DFT results

optB88-vdW predicts that a Te-for-S substitution in AuTa5S (space group F-43m, #216) (1 in every 4 substituted) has a density of states N(E) averaged over approximately E_F ± 0.4 eV of 0.596 states/eV per atom. r²SCAN gives TaZrB4 (space group P6/mmm, #191) a density of states N(E) averaged over approximately E_F ± 0.4 eV of 0.222 states/eV per atom. MACE-MPA-0+D3(BJ) (machine-learned potential) gives GaAlIn2Te4 (space group P3m1, #156) a volume per atom of 32.6 Å³/atom. GGA-PBE gives Al12Ga6P3Si2As13 (space group P31m, #157) (pair in the close arrangement) (remark: doubtful: it includes the strain energy of another functional's geometry) an energy change ΔE on forming the pair from isolated defects of -0.253 eV. GGA-PBEsol predicts that the (010) surface of Ga3Al2As4Sb (space group Imm2) (6.2 Å film) (remark: doubtful) has a workfunction of 4.78 eV. GGA-PBE predicts that N substituting for O (site 5 of 6) in MgZnO2 (space group P3m1) (1 in 18) has a total spin moment m_s of the cell of 0.989 μ_B and a largest atomic spin magnetic moment of 0.684 μ_B. GGA-PBE predicts that the (100) facet of AlGa2As2Sb (space group I-4m2, #119) (8.4 Å thick layer) has an E_vac − E_CBM of 3.97 eV. r²SCAN gives P substituting for Sn (site 2 of 6) in Sn6C5Ge (space group P3m1) (1 in 18) a substitution energy of -1.09 eV. GGA-PBEsol gives the (110) facet of BiSrBaCl (space group P4/mmm, #123) (9.9 Å thick layer) an E_vac − E_CBM of 2.83 eV. GGA-PBE predicts that NbTaAsP (space group Imm2, #44) has an a-axis length of 3.375 Å, a b-axis length of 3.432 Å, a c-axis length of 11.58 Å, a mass density of 9.399 g/cm³, a ⟨d_NN⟩ of 2.562 Å and a smallest interatomic separation of 2.534 Å. When GeO2 (P42/mnm) is measured, the volume is 9.22 Å³/atom (diffraction). GGA-PBE gives rutile GeO2 a volume per atom of 9.8 Å³/atom. Experiment gives bulk SnZnSb2 (chalcopyrite, I-42d) a band gap of 0.4 eV (298 K). optB88-vdW predicts that the (110) facet of SnZnSb2 (space group I-42d, #122) (4.4 Å thick layer) has a calculated lowest direct band-gap energy E_dir of 0.816 eV. SevenNet-0+D3(BJ) (machine-learned potential) gives ordered Sc0.8Al0.2N (space group C2/m, #12) a formation energy per atom of -1.94 eV/atom. LDA predicts that a neutral vacant Zr site in MoZrS4 (space group Pmma, #51) (24-site supercell, all Δμ = 0 relative to the elemental phases) has a formation enthalpy of 6.88 eV. PET-MAD-S 1.6 (machine-learned potential) predicts that Be4Zn6Se3STe6 (space group Pm) has a formation energy per atom of -0.64 eV/atom. LDA gives a freestanding sheet of PtSSe (space group C2/m, #12) (1-layer) an E_vac − E_CBM of 4.68 eV.